Simulation summary

According to PBEsol, the type-A CoSi2/Si interface with 2/3 ML of B in plane 2 and a doping concentration of 2 × 10²⁰ cm⁻³ has a work per unit area to separate the interface into two free surfaces of 3.05 J/m^2 and an EF depth into the slab bands of 0.00 eV. At the DFT code (r²SCAN) level, Si in Ge(001) under +3% strain exposed to As at Δμ_As = −0.2 eV shows a surface energy γ of 0.662 J/m^2, a critical Δμ for surface clearing of -0.590 eV, a mean value of the surface stress of 1.70 N/m, a distance to the nearest boundary in the phase diagram of 0.39 eV and an E_segr of 0.0400 eV. According to our DFT code (PBEsol), MoS2: monolayer MoS2 with 2 Mo and 1 Pd added, structure 3610f2 has an E − E_start of 2.50 eV. At the DFT code (PBEsol) level, Si: silicon with 1 B and 1 C added, in charge state +1, structure 13d4e5 shows an E − E_start of -1.94 eV. According to r2SCAN, the (310) facet of Sc5CO4 (No. 87) has an electron work function of 2.22 eV. According to VASP (PBEsol, Makov-Payne), fourfold O beside Sn and Nb in HfO2 at Δμ(O) = −3 eV has a thermal depth of the first trapped electron of 1.07 eV, an optical trap depth of the first electron of 1.76 eV, a U value of the defect of 0.365 eV and a binding energy (BE) of 0.0152 eV. In the lab, CaSiN2 (Pbca) shows a volume of 12.11 Å³/atom (150 K, diffraction). According to r²SCAN+rVV10, orthorhombic CaSiN2 has a mean atomic volume of 11.9 A^3/atom. According to HSE06 defect energies in mass action, Al-doped 4H-SiC (N_Al = 10^20.25 cm⁻³, T_growth = 2200 °C, anion share = 1) has a base-10 logarithm of the hole concentration per cm³ of 19.29, a common logarithm of the compensating charge per cubic centimetre of 17.41 and a supersaturation in energy terms of -0.0486 eV. According to our DFT code (r²SCAN), WS2 (dopant: Nb, doping density: 10^20.7/cm³, growth: 1100 °C at anion share 0.7) (remark: in holes, at the solubility limit) has a log10 of the maximum achievable doping in cm⁻³ of 20.81. According to r²SCAN+rVV10, CsBaInSe3 (Cmcm) has a crystal density of 4.59 g/cm³, a decomposition energy (negative if stable) of 67 meV atom⁻¹ and a cohesive energy of 3.80 eV/atom. At the r2SCAN level, BiPdTe (No. 198) shows a shear modulus G of 30 GPa and a tensile modulus of 81 GPa. According to r2SCAN, NaBe12S12Cl (No. 146) has a crystal density of 2.31 g/cm³ and a decomposition energy (negative if stable) of 107 meV atom⁻¹. According to r2SCAN, the (100) facet of Ca6InSbO2 (No. 225) has a γ_surf of 0.92 J/m^2. At the PBE level, La2Ru (No. 225) shows a magnetization M of 0.00 Bohr magnetons per atom. As measured, Lu3Ga5O12 (Ia-3d) has an optical gap of 5.53 eV (295 K, absorption onset). According to HSE06, Lu3Ga5O12 garnet has a computed minimum vertical gap between the valence and conduction bands of 5.21 eV. According to r2SCAN, TiV2B6 (No. 191) has a mean atomic volume of 8.0 A^3/atom. At the PET-MAD corrected by r²SCAN, by classical dynamics level, Na2Ti3O7 (No. 11) (remark: an upper limit) shows a base-10 logarithm of the sodium tracer diffusivity D* (or its upper bound) at 600 K and 2% vacancies on the Na sublattice, by MD using a DFT-corrected machine-learning potential of -7.22 cm²/s and a log₁₀ σ_Na (ionic, 600 K, 2% of Na sites vacant, value or upper limit) of -2.43 log₁₀ of S/cm. At the PBEsol level, ErCuHg2 (No. 216) shows a mean atomic volume of 19.3 A^3/atom. According to HSE06, Na3Cu3Se2S (No. 63) has a computed energy band gap of 1.36 eV. At the r2SCAN level, the (101) facet of CaPtGe (No. 62) shows a γ_surf of 0.79 J/m^2. At the PET-OMat corrected by r²SCAN+rVV10, by classical dynamics level, NaErCl4 (No. 13) (element: Na, temperature: 600, vacancies: 2) shows an Arrhenius activation energy of sodium diffusivity with 2% of sodium sites unoccupied from MD simulations using a DFT-corrected machine-learning potential of 0.95 eV. At the r2SCAN level, SrYScO4 (No. 91) shows a magnetization M of 0.00 Bohr magnetons per atom. According to DD-r²SCANH with spin-orbit coupling, delafossite CuAlO2 (No. 166) has a computed energy band gap of 3.98 eV. At the r2SCAN level, Li3GaGeO5 (No. 12) shows an ionisation energy of a hydrogen-like donor of 42.09 meV, a hydrogenic donor radius of 11.3 Å and a static dielectric constant for point-charge screening of 15.0.